First-principles data

Q: What does DFT (PBEsol) give for TiZrHfMg₃N₆ (space group C2) (remark: doubtful)?
A: The electron band mass is 0.37 m₀.

Task: estimate the TASK result for Zn₃Mg₃S₂Se₄ (space group Cm).
Answer: calculated min. direct gap 3.682 eV

Task: estimate the DFT (PBEsol) result for FeSe (space group P6₃/mmc).
Answer: density of electronic states g(E) within roughly 0.2 eV on either side of the Fermi level 1.046 states/eV per atom, average vF 2.807 10⁵ m/s, spin polarization near the Fermi level -29.56 % and largest single-site spin moment (m_max) 1.678 μB

Q: What does HSE06 hybrid DFT give for AlIn₃As₃Sb (space group Pmm2)?
A: The compression modulus is 57 GPa.

Q: What does mBEEF give for In₃AlAs₂Bi₂ (space group P3m1)?
A: The formation energy is -0.2 eV atom⁻¹.

Experimentally, unstrained ZrO2 (P21/c) has a volume of 11.70 Å³/atom (diffraction).
Q: What does rigid-ion Morse (force field) give for anatase-type ZrO₂ ((110) biaxial strain, ε = +1.2%)?
A: The V/N is 14 Å3/atom.

Q: What does HSE06 hybrid DFT give for Al₃GaSc₂ (space group R3̄m)?
A: The calculated bandgap is 0.0 eV.

Task: estimate the DFT (PBEsol) result for GaSiSb (space group P3̄m1) (with the lattice vectors of GaGeSb) (remark: without LO-TO splitting).
Answer: highest-frequency Γ mode without LO–TO splitting 380 cm⁻¹

Task: estimate the HSE06 hybrid DFT result for Ag₅Ti (space group P6̄2m).
Answer: calculated bandgap 0.0 eV

Task: estimate the r2SCAN+D3(BJ) result for V₈SeS₃ (space group I4mm).
Answer: crystal density 5.637 g/cm^3, mean nearest-neighbor separation 2.415 Å, lattice parameter a 4.352 Å, lattice parameter c 18.13 Å, average distance from S to its 5 nearest neighbors 2.384 Å and average distance from Se to its 5 nearest neighbors 2.525 Å

Q: What does HSEsol give for Cu₂Nb (space group I4/mmm) (with the lattice vectors of NbPt₂)?
A: The calculated bandgap is 0.0 eV.

Q: What does HSE06 hybrid DFT give for AcSCl (space group F4̄3m)?
A: The V/N is 29 Å3/atom.